Simulation summary

MnSe (space group F-43m, #216), treated as non-magnetic
functional: r2SCAN meta-GGA
mean atomic volume: 18.4 Å³/atom
experiment: MnSe (F-43m): volume = 24.64 Å³/atom (diffraction)

NTi
functional: r2SCAN meta-GGA
mean atomic volume: 9.5 Å³/atom
experiment: volume = 9.49 Å³/atom (diffraction)

Ni2Pt2GeSi3 (space group Pm)
functional: DFT (PBEsol)
mean atomic volume: 13.7 Å³/atom

Cd3Ga2O6 (space group R3m, #160)
functional: DFT (PBE)
mean atomic volume: 13.9 Å³/atom

BaO6SrTi2 (space group Fm-3m, #225)
functional: rigid-ion Morse (force field)
mean atomic volume: 12.5 Å³/atom

C2N3V2W3 (space group Pm, #6), biaxially strained by +1.5% in the (001) plane
functional: CHGNet 0.3.0 (machine-learned potential)
mean atomic volume: 9.9 Å³/atom

β-Zn2P2O7 (space group C2/m)
functional: DFT (PBE)
mean atomic volume: 11.2 Å³/atom
experiment: Zn2P2O7 (C2/c): volume = 11.02 Å³/atom (350 K, diffraction)

Al2GaN3 (space group P3m1)
functional: DFT (PBEsol)
mean atomic volume: 10.8 Å³/atom

Cu15Fe8Zr6 (space group Fm-3m, #225)
functional: DFT (PBE)
mean atomic volume: 14.1 Å³/atom

GaN2Si (space group P63/mmc, #194)
functional: DFT (PBEsol)
mean atomic volume: 11.3 Å³/atom

zinc-blende AlP (space group F-43m, #216)
functional: GFN1-xTB (tight binding)
mean atomic volume: 21.5 Å³/atom

O5SSn2 (space group C2/m, #12)
functional: r2SCAN meta-GGA
mean atomic volume: 14.6 Å³/atom

AlAsInSb (space group P3m1, #156)
functional: PBE+D3(BJ)
mean atomic volume: 28.6 Å³/atom

Co7Cu3 (space group Amm2, #38), uniaxial [010] strain of +1%
functional: MEAM (force field)
mean atomic volume: 11.4 Å³/atom

L12 FeNi3 (space group Pm-3m), +1% uniaxial strain along [111]
functional: EAM (force field)
mean atomic volume: 10.4 Å³/atom
experiment: unstrained FeNi3 (Pm-3m): volume = 11.14 Å³/atom (diffraction)

Zn2SSe (space group Cm)
functional: PET-MAD-S 1.6 (machine-learned potential)
mean atomic volume: 21.2 Å³/atom